SCAN run on rock-salt SnTe [Fm-3m], (001) surface, 19.2 Å film finished: electron affinity (EA) = 3.78 eV [experimental value: SnTe (cubic, Fm-3m): electron affinity = 4.5 eV (298 K)]
HSE06@PBE run on (100)-oriented ordered In0.5Al0.5N surface [#31], d_slab = 9.9 Å finished: electron affinity (EA) = 3.94 eV
PBE+D3(BJ) run on ZrSSe [#156], nanosheet, number of layers: 4 (remark: doubtful) finished: electron affinity (EA) = 5.25 eV
HSEsol run on (11-20)-oriented wurtzite indium antimonide surface, d_slab = 4.7 Å finished: electron affinity (EA) = 3.51 eV [experimental value: InSb (zincblende, F-43m): electron affinity = 4.59 eV (298 K)]
DFT-PBEsol run on (010)-oriented Ge2N2O surface [#36], d_slab = 5.8 Å finished: electron affinity (EA) = 4.82 eV
DFT-r2SCAN run on (100)-oriented CrTiO4 surface [#31], d_slab = 5.8 Å finished: electron affinity (EA) = 5.55 eV
DFT (LDA) run on Hf4S3TeSe4, nanosheet (remark: doubtful) finished: electron affinity (EA) = 5.33 eV
r²SCAN+D3(BJ) run on Hf3S5Se [#146], nanosheet, number of layers: 3 finished: electron affinity (EA) = 5.11 eV
PBE+D3(BJ) run on In3Ga3S2Se4 [Cm], sheet, 1 layer (remark: doubtful) finished: electron affinity (EA) = 4.23 eV
DFT-PBEsol run on (11-20)-oriented MgGaInO4 surface [#160], d_slab = 6.7 Å finished: electron affinity (EA) = 4.28 eV
WC run on (001)-oriented B1 scandium nitride surface, d_slab = 6.8 Å finished: electron affinity (EA) = 3.42 eV
PBE+D3(BJ) run on In2PAs [I-42d], (110) surface, 8.6 Å film finished: electron affinity (EA) = 4.08 eV
HSE06@PBE run on YOCl [P4/nmm], (101) surface, 6.6 Å film finished: electron affinity (EA) = 1.62 eV
DFT-PBEsol run on ZrSiN2F2, (010)-cut slab, thickness: approx. 7 Å, indexing: ordered cell, substitution: H for outermost F finished: electron affinity (EA) = 3.13 eV
DFT-PBE run on (110)-oriented chalcopyrite magnesium silicon phosphide surface [#122], d_slab = 16.2 Å finished: electron affinity (EA) = 4.27 eV
RPBE run on (110)-oriented zinc-blende ZnS surface, d_slab = 9.5 Å finished: electron affinity (EA) = 3.33 eV [experimental value: electron affinity = 3.8 eV ((110) face, photoemission ionisation energy minus band gap)]